hybrid DFT (HSE06) predicts that rhombohedral Au-Cu compound AuCu in R-3m, no. 166 has a volume of 15.1 Å³ per atom. Measurements on AuCu (P4/mmm) find a volume of 14.39 Å³/atom (diffraction).